With PBEsol, we obtain for Mg2Ti2Zr (space group I4/mmm) a bulk modulus of 68 GPa.
With PBEsol, we obtain for infinite-layer CaCuO2 (remark: without LO-TO splitting) a top optical phonon of 601 cm-1. As measured, CaCuO2 (infinite-layer, P4/mmm) has a highest zone-centre phonon of 573 cm⁻¹ (film, 300 K, infrared reflectivity).